Computed values

formula & symmetry & case & functional & result & experimental value \\
\hline
tetragonal Hf2ZrSnO8 & I-42m & - & GGA-PBEsol & electron effective mass m* 0.86 m₀ & - \\
monoclinic LiSc2OsO6 & P21/c & +1.5% biaxial strain parallel to (001), zero out-of-plane strain & GGA-PBEsol & net magnetic moment μ 0.30 μB/atom & - \\
tetragonal Hf2RuGe2 & P4/mbm & - & PET-OMat-S (machine-learned potential) & enthalpy of formation -0.67 eV/atom & - \\
tetragonal Hf5ScRh4 & P4/mmm & - & GGA-PBEsol & D(E) averaged from about 0.2 eV below to about 0.2 eV above EF 0.948 states/eV per atom & - \\
rhombohedral Co3Al3Si & R-3m & - & r²SCAN & enthalpy of formation -0.42 eV/atom & - \\
monoclinic ordered Mg0.5Cd0.25Hg0.25Se0.25Te0.75 & Pm & - & EV93 & electron effective mass m* 0.16 m₀ & - \\
monoclinic Ti2P2O9 & P21/c & uniaxially strained by +0.8% along [010] & GGA-PBEsol & average volume per atom 15.6 Å³ per atom & unstrained Ti2P2O9 (P-1): volume = 14.88 Å³/atom (diffraction) \\
tetragonal Co4ZnGa3 & P4/mmm & - & GGA-PBEsol & bulk modulus B0 197 GPa & - \\
VMoS2Se2 & R3m & -2.4% biaxial strain in the (0001) plane & r2SCAN+D3(BJ) & lattice strain Δd/d0 of the (0001) planes 1.246 % & - \\
trigonal IrAgCu2Al4 & P3m1 & uniaxially strained by +1.6% along [0001], zero transverse strain & optB88-vdW & D(E) averaged from about 0.2 eV below to about 0.2 eV above EF 0.232 states/eV per atom & - \\
SrMg2Sb2O8 & R-3 & - & r²SCAN & directional harmonic mean hole mass ⟨1/mh*⟩⁻¹ 2.637 m₀ & - \\
orthorhombic TiWCo5IrAl4 & Pmmm & - & MACE-MPA-0 (machine-learned potential) & average volume per atom 12.7 Å³ per atom & - \\
orthorhombic Sc4S3 & Cmmm & (001) biaxial strain, ε = -4.5% & PET-OMat-S (machine-learned potential) & E_strained − E_unstrained 43.46 meV atom⁻¹; average of the two in-plane principal stresses (tension taken as positive) -8.910 GPa & - \\
hexagonal Hf3Zr3PdSb2 & P-62m & - & r²SCAN & average volume per atom 21.5 Å³ per atom & - \\
triclinic C32H22Br2O2 & P-1 & pressurized to 2 GPa & r2SCAN+D3(BJ) & average volume per atom 9.0 Å³ per atom & C32H22Br2O2 (P-1) at ambient pressure: volume = 10.48 Å³/atom (153 K, diffraction) \\
rhombohedral PtCo3Ni & R3m & uniaxially strained by -1.5% along [010] & EAM (force field) & average volume per atom 11.8 Å³ per atom & - \\